{"formula": "Tl2SnCl6", "sg": "Fm-3m", "case": "+1.5% biaxial strain in the (001) plane, other dimensions held", "xc": "DFT (PBEsol)", "softest optical mode frequency at q = 0 (negative if unstable) [1/cm]": -36.30, "orientationally averaged electronic relative permittivity ε_r,∞": 3.924, "long-wavelength index of refraction (isotropic average)": 1.981, "experiment": "unstrained Tl2SnCl6 (Fm-3m): refractive index = 1.886 (powder, at 589 nm, grain immersion in white light)"}
{"formula": "TiHfCr", "sg": "Imma", "xc": "DFT (PBEsol)", "softest optical mode frequency at q = 0 (negative if unstable) [1/cm]": -85.65}
{"formula": "AgCd", "sg": "Pm-3m", "case": "+2.25% biaxial strain in the (001) plane", "xc": "PET-OMat-S (machine-learned potential)", "softest optical mode frequency at q = 0 (negative if unstable) [1/cm]": 113.5}
{"formula": "Sr2MgBr6", "sg": "C2/m", "xc": "rev-vdW-DF2", "softest optical mode frequency at q = 0 (negative if unstable) [1/cm]": 43.25}
{"formula": "C10H6O6", "sg": "C2/c", "case": "at 1.5 GPa", "xc": "rVV10", "softest optical mode frequency at q = 0 (negative if unstable) [1/cm]": 65.81}
{"formula": "hexagonal La2O2S", "sg": "P-3m1", "xc": "DFT-LDA", "softest optical mode frequency at q = 0 (negative if unstable) [1/cm]": 110.3}
{"formula": "TaZnAl2", "sg": "I4/mmm", "xc": "SevenNet-l3i5 (machine-learned potential)", "softest optical mode frequency at q = 0 (negative if unstable) [1/cm]": 100.8}
{"formula": "NbMo", "sg": "Pm-3m", "case": "-3% uniaxial strain along [110]", "xc": "PET-OMAD-S (machine-learned potential)", "softest optical mode frequency at q = 0 (negative if unstable) [1/cm]": 246.3}
{"formula": "LuTa3O9", "sg": "Pnma", "xc": "DFT (PBEsol)", "softest optical mode frequency at q = 0 (negative if unstable) [1/cm]": 42.35, "orientationally averaged electronic relative permittivity ε_r,∞": 5.623, "long-wavelength index of refraction (isotropic average)": 2.371}
{"formula": "ordered In0.5Ga0.5P", "sg": "P3m1", "xc": "PET-OMat-S (machine-learned potential)", "softest optical mode frequency at q = 0 (negative if unstable) [1/cm]": 60.22}
{"formula": "CsCuTlBi", "sg": "R3m", "xc": "DFT (PBEsol)", "softest optical mode frequency at q = 0 (negative if unstable) [1/cm]": 47.53}
{"formula": "WRu5Si4", "sg": "P4/mmm", "xc": "HSE06 hybrid DFT", "softest optical mode frequency at q = 0 (negative if unstable) [1/cm]": 39.21}
{"formula": "EuFe5", "sg": "P6/mmm", "xc": "PET-OMat-S (machine-learned potential)", "softest optical mode frequency at q = 0 (negative if unstable) [1/cm]": 89.13}
{"formula": "Cu2SiP2", "sg": "I-42d", "xc": "PET-OMAD-S (machine-learned potential)", "softest optical mode frequency at q = 0 (negative if unstable) [1/cm]": -65.15}
{"formula": "Ti4CoAg3", "sg": "P4/mmm", "xc": "DFT (PBEsol)", "remark": "doubtful: it relaxed to a cell whose proportions differ from the given one's by over 8%", "softest optical mode frequency at q = 0 (negative if unstable) [1/cm]": 54.80}
{"formula": "V2CSn", "sg": "Ama2", "xc": "MACE-MPA-0 (machine-learned potential)", "softest optical mode frequency at q = 0 (negative if unstable) [1/cm]": -26.96}
{"formula": "Al2LaSi2", "sg": "P4/mmm", "xc": "PET-OMAD-S (machine-learned potential)", "softest optical mode frequency at q = 0 (negative if unstable) [1/cm]": 120.4}
{"formula": "Zr2YSe4", "sg": "P2/m", "xc": "MACE-MPA-0 (machine-learned potential)", "softest optical mode frequency at q = 0 (negative if unstable) [1/cm]": -33.50}
{"formula": "Pd4NiCuSn2", "sg": "Pmmm", "case": "+3% shear strain between [010] and [001]", "xc": "MACE-MPA-0 (machine-learned potential)", "softest optical mode frequency at q = 0 (negative if unstable) [1/cm]": 75.78}
{"formula": "NbNiNO", "sg": "P4/nmm", "xc": "DFT (PBEsol)", "softest optical mode frequency at q = 0 (negative if unstable) [1/cm]": -278.6}
{"formula": "Hf3FeIr2", "sg": "P4/mmm", "xc": "PET-OMat-S (machine-learned potential)", "softest optical mode frequency at q = 0 (negative if unstable) [1/cm]": 60.39}
{"formula": "L10 NiFe", "sg": "P4/mmm", "xc": "vdW-DF2", "softest optical mode frequency at q = 0 (negative if unstable) [1/cm]": 166.0}
{"formula": "Ba2AgCuTe2F2", "sg": "P-4m2", "xc": "SevenNet-l3i5 (machine-learned potential)", "softest optical mode frequency at q = 0 (negative if unstable) [1/cm]": -44.50}
{"formula": "ZnSc2CSn", "sg": "P4/mmm", "xc": "MACE-MPA-0 (machine-learned potential)", "softest optical mode frequency at q = 0 (negative if unstable) [1/cm]": 29.89}